Calculated properties

| Compound | Space group | System | Method | Remark | Result | experimental value |
|---|---|---|---|---|---|---|
| monoclinic N2Se3O2 | C2/c | - | rVV10 | - | formation energy 0.20 eV/atom | - |
| SrBrI | P4/nmm | - | SCAN+rVV10 | - | formation energy -2.37 eV/atom | - |
| rhombohedral magnesium cyanamide (MgCN2) | R-3m | under biaxial strain of +1% in the (0001) plane | evGW@r²SCAN | - | calculated band gap 7.05 eV | - |
| KNbO3 | P4mm | - | TPSSh | - | volume 13.0 Å³/atom | volume = 12.98 Å³/atom (diffraction) |
| rock-salt titanium nitride | - | under biaxial strain of +1% in the (111) plane | DFT (r2SCAN) | - | density of states within about 0.2 eV of the Fermi level 0.417 states/eV per atom; mean Fermi velocity 7.111 10⁵ m/s; energy relative to the unstrained cell 3.444 meV/atom; mean in-plane stress, positive in tension 5.807 GPa | - |
| BaCaBiAsO6 | R3 | - | DFT (r2SCAN) | - | formation energy -2.08 eV/atom | - |
| CdBe7S5Se3 | P3m1 | - | DFT (r2SCAN) | - | volume 16.7 Å³/atom | - |
| orthorhombic La2CuSi (lanthanum copper silicide) | Pmmm | - | MACE-MPA-0 (machine-learned potential) | doubtful: it relaxed to a cell whose proportions differ from the given one's by over 8% | volume 25.0 Å³/atom | - |
| BaSr3Cl4Br4 | I4mm | - | DFT-PBEsol | without LO-TO splitting | highest zone-center phonon 182 cm-1 | - |
| monoclinic B3PAsSb | Cm | - | DFT (r2SCAN) | - | density 5.040 g/cm³; mean distance to the nearest neighbour 2.031 Å; lattice constant a 11.38 Å; lattice constant b 3.426 Å; lattice constant c 4.865 Å; β of the conventional cell 115.3 ° | - |
| trigonal Pb3Sn3S4Se2 | P3m1 | +2% strain along the [0001] axis, no transverse cell relaxation | hybrid DFT (HSE06) | - | calculated band gap 0.60 eV | - |
| SrLaAgS3 | C2/m | - | DFT (r2SCAN) | - | density 4.734 g/cm³; mean distance to the nearest neighbour 2.785 Å; lattice constant a 18.03 Å; lattice constant b 4.103 Å; lattice constant c 8.433 Å; β of the conventional cell 104.4 ° | - |
| Cu2InGaS4 | I-4 | +1.5% uniaxial strain along [110] | MS2 | - | calculated smallest direct gap 0.627 eV | - |
| β-germanium nitride | - | [1-100]–[11-20] shear strain: +3.6% | DFT (r2SCAN) | without LO-TO splitting | highest zone-center phonon 917 cm-1 | unstrained Ge3N4 (Fd-3m): highest zone-centre phonon = 856 cm⁻¹ (powder, Raman spectroscopy) |
| cubic intermetallic TiAuGa | F-43m | - | DFT (r2SCAN) | - | calculated band gap 0.75 eV | - |
| hexagonal intermetallic YIr | P63/mmc | - | hybrid DFT (HSE06) | doubtful: it relaxed to a cell whose proportions differ from the given one's by over 8% | volume 22.4 Å³/atom | YIr (Pm-3m): volume = 19.65 Å³/atom (diffraction) |
| Nb2MoNi | P4/mmm | - | r²SCAN-L | - | density of states within about 0.2 eV of the Fermi level 1.012 states/eV per atom; mean Fermi velocity 3.058 10⁵ m/s | - |
| orthorhombic ordered Si0.5Ge0.125Sn0.375 | Cmm2 | - | DFT (r2SCAN) | without LO-TO splitting | highest zone-center phonon 426 cm-1 | - |
| tetragonal SrAuSn2Si (strontium gold tin silicide) | I4mm | - | rev-vdW-DF2 | - | elastic constant C33 84.52 GPa; elastic constant C44 28.10 GPa; Poisson's ratio (Hill average) 0.364; longitudinal speed of sound in a polycrystal 3.360 km/s; transverse speed of sound in a polycrystal 1.552 km/s; elastic Debye temperature 176.9 K | - |
| hexagonal niobium arsenide (NbAs) | P-6m2 | - | DFT-PBEsol | - | resistivity times mean free path, ρλ (in the basal plane) 67.31 10⁻¹⁶ Ω m²; resistivity times mean free path, ρλ (along c) 36.70 10⁻¹⁶ Ω m² | - |
| tetragonal CuIn2AsS2 | I-4m2 | - | DFT (r2SCAN) | without LO-TO splitting | highest zone-center phonon 305 cm-1 | - |
| alpha-vanadium pentoxide | - | - | r²SCAN+rVV10 | doubtful: it includes the strain energy of another functional's geometry | formation energy -2.51 eV/atom | formation enthalpy = -1551.3 kJ/mol (298 K) |
| Sr3SSe2 | Immm | - | PET-OMat-S (machine-learned potential) | - | formation energy -2.09 eV/atom | - |
| monoclinic CdHg2BeS4 (cadmium mercury beryllium sulfide) | Cm | - | DFT (r2SCAN) | - | volume 22.4 Å³/atom | - |
| MgSn3 | Pm-3m | - | WC | doubtful | density of states within about 0.2 eV of the Fermi level 0.531 states/eV per atom; mean Fermi velocity 7.921 10⁵ m/s | - |
| L21 HfPd2Al | - | - | PET-OMAD-S (machine-learned potential) | - | formation energy -0.83 eV/atom | - |
| hexagonal ordered Si0.5Sn0.5 | P-6m2 | under biaxial strain of -1% in the (0001) plane | M06-SX | - | calculated smallest direct gap 0.858 eV | - |
| trigonal Zn6S2SeTe3 | P3m1 | - | Stillinger-Weber (force field) | - | lowest optical phonon at the zone centre (negative if imaginary) 35.76 cm⁻¹ | - |
| tetragonal ordered RuGa0.5Al0.5 | P4/mmm | - | DFT-PBEsol | - | resistivity times mean free path, ρλ (mean over directions) 5.921 10⁻¹⁶ Ω m²; resistivity times mean free path, ρλ (in the basal plane) 5.880 10⁻¹⁶ Ω m²; resistivity times mean free path, ρλ (along c) 6.004 10⁻¹⁶ Ω m²; Poisson's ratio (Hill average) 0.287; longitudinal speed of sound in a polycrystal 6.321 km/s; transverse speed of sound in a polycrystal 3.454 km/s | - |
| tetragonal strontium tungstate | - | -0.8% [110] uniaxial strain | PET-MAD-S 1.6 (machine-learned potential) | - | volume 14.6 Å³/atom | - |
| rhombohedral Zn3S2Se | R3m | - | DFT (r2SCAN) | - | lattice constant a 3.874 Å; lattice constant c 57.07 Å; density 4.557 g/cm³; mean distance to the nearest neighbour 2.351 Å | - |
| 4Hb-tantalum disulfide | - | under biaxial strain of +0.5% in the (0001) plane | r²SCAN+D3(BJ)-ATM | - | volume 19.5 Å³/atom | unstrained TaS2 (Fmm2): volume = 35.06 Å³/atom (diffraction) |